Computed values

When Ag2CuLi3 [Amm2] is calculated with PET-MAD-S 1.6 (machine-learned potential), the polycrystalline shear modulus in the Voigt-Reuss-Hill approximation is 22.11 GPa, the Hill Young's modulus EH is 57.35 GPa, the frequency of the highest optical mode at Γ in the computed cell is 383.1 cm-1, the polycrystalline Poisson's ratio ν (Hill average) is 0.297, the vL (polycrystal) is 3.720 km s⁻¹ and the shear sound speed (polycrystalline) is 1.998 km s⁻¹.

When Al2MnO4 spinel [Fd-3m] is calculated with MACE-MPA-0 (machine-learned potential) (remark: not the ground state), the polycrystalline shear modulus in the Voigt-Reuss-Hill approximation is 71.35 GPa, the Hill Young's modulus EH is 189.8 GPa, the elastic stiffness coefficient c11 is 243.6 GPa, the elastic stiffness coefficient c12 is 157.8 GPa, the elastic stiffness coefficient c44 is 100.4 GPa and the polycrystalline Poisson's ratio ν (Hill average) is 0.330. When it is measured, the shear modulus is 88.7 GPa (single crystal, Brillouin scattering), the C11 is 271.3 GPa (single crystal, Brillouin scattering), the C12 is 164.8 GPa (single crystal, Brillouin scattering) and the C44 is 124.9 GPa (single crystal, Brillouin scattering).

When 9R-BaGeO3 [R-3m] is calculated with rigid-ion Morse (force field), the polycrystalline shear modulus in the Voigt-Reuss-Hill approximation is 69.33 GPa, the Hill Young's modulus EH is 176.9 GPa, the elastic stiffness coefficient c11 is 219.6 GPa, the elastic stiffness coefficient c12 is 89.46 GPa, the elastic stiffness coefficient c13 is 57.25 GPa and the elastic stiffness coefficient c33 is 350.6 GPa.

When NSc6Sn2 [Fm-3m] is calculated with MACE-MPA-0 (machine-learned potential), the polycrystalline shear modulus in the Voigt-Reuss-Hill approximation is 39.15 GPa, the Hill Young's modulus EH is 101.5 GPa, the elastic stiffness coefficient c11 is 114.0 GPa, the elastic stiffness coefficient c12 is 67.98 GPa, the elastic stiffness coefficient c44 is 55.89 GPa and the polycrystalline Poisson's ratio ν (Hill average) is 0.297.

We ran EAM (force field) on Pd4Ni4Pt [I4/mmm] and found that its polycrystalline shear modulus in the Voigt-Reuss-Hill approximation is 52.60 GPa, its Hill Young's modulus EH is 143.3 GPa, its elastic stiffness coefficient c11 is 259.6 GPa, its elastic stiffness coefficient c12 is 107.5 GPa, its elastic stiffness coefficient c13 is 154.8 GPa and its elastic stiffness coefficient c33 is 204.8 GPa.

We ran DFT-PBEsol on Cd3HgSeTe3 [Cm] and found that its polycrystalline shear modulus in the Voigt-Reuss-Hill approximation is 13.91 GPa, its Hill Young's modulus EH is 37.70 GPa, its polycrystalline Poisson's ratio ν (Hill average) is 0.355, its vL (polycrystal) is 3.122 km s⁻¹, its shear sound speed (polycrystalline) is 1.481 km s⁻¹ and its Debye characteristic temperature from elastic data is 155.1 K.

When LaAgO [P4/nmm] is calculated with MACE-MPA-0 (machine-learned potential), the polycrystalline shear modulus in the Voigt-Reuss-Hill approximation is 26.75 GPa, the Hill Young's modulus EH is 68.70 GPa, the elastic stiffness coefficient c11 is 98.44 GPa, the elastic stiffness coefficient c12 is 34.27 GPa, the elastic stiffness coefficient c13 is 34.60 GPa and the elastic stiffness coefficient c33 is 76.58 GPa.

When K2SBr6 [Fm-3m] is calculated with PET-MAD-S 1.6+D3(BJ) (machine-learned potential), the polycrystalline shear modulus in the Voigt-Reuss-Hill approximation is 8.94 GPa, the Hill Young's modulus EH is 23.10 GPa, the elastic stiffness coefficient c11 is 25.40 GPa, the elastic stiffness coefficient c12 is 15.02 GPa, the elastic stiffness coefficient c44 is 12.88 GPa and the frequency of the highest optical mode at Γ in the computed cell is 320.6 cm-1.

We ran DFT-PBEsol on AuSnAs [C2] and found that its polycrystalline shear modulus in the Voigt-Reuss-Hill approximation is 23.18 GPa, its Hill Young's modulus EH is 60.64 GPa, its polycrystalline Poisson's ratio ν (Hill average) is 0.308, its vL (polycrystal) is 3.058 km s⁻¹, its shear sound speed (polycrystalline) is 1.610 km s⁻¹ and its Debye characteristic temperature from elastic data is 185.3 K.

We ran EAM (force field) on CoPt8 [I4/mmm] and found that its polycrystalline shear modulus in the Voigt-Reuss-Hill approximation is 73.62 GPa, its Hill Young's modulus EH is 203.5 GPa, its elastic stiffness coefficient c11 is 394.3 GPa, its elastic stiffness coefficient c12 is 213.9 GPa, its elastic stiffness coefficient c13 is 253.5 GPa and its elastic stiffness coefficient c33 is 360.6 GPa.

We ran SevenNet-0 (machine-learned potential) on FePd4Pt4 [I4/mmm] and found that its polycrystalline shear modulus in the Voigt-Reuss-Hill approximation is 44.54 GPa, its Hill Young's modulus EH is 122.7 GPa, its elastic stiffness coefficient c11 is 253.0 GPa, its elastic stiffness coefficient c12 is 98.09 GPa, its elastic stiffness coefficient c13 is 150.6 GPa and its elastic stiffness coefficient c33 is 192.1 GPa.

We ran PET-OMat-S (machine-learned potential) on Mn4FePtNi4 [P4/m] and found that its polycrystalline shear modulus in the Voigt-Reuss-Hill approximation is 36.37 GPa, its Hill Young's modulus EH is 101.5 GPa, its elastic stiffness coefficient c11 is 241.2 GPa, its elastic stiffness coefficient c12 is 111.7 GPa, its elastic stiffness coefficient c13 is 151.3 GPa and its elastic stiffness coefficient c33 is 163.8 GPa.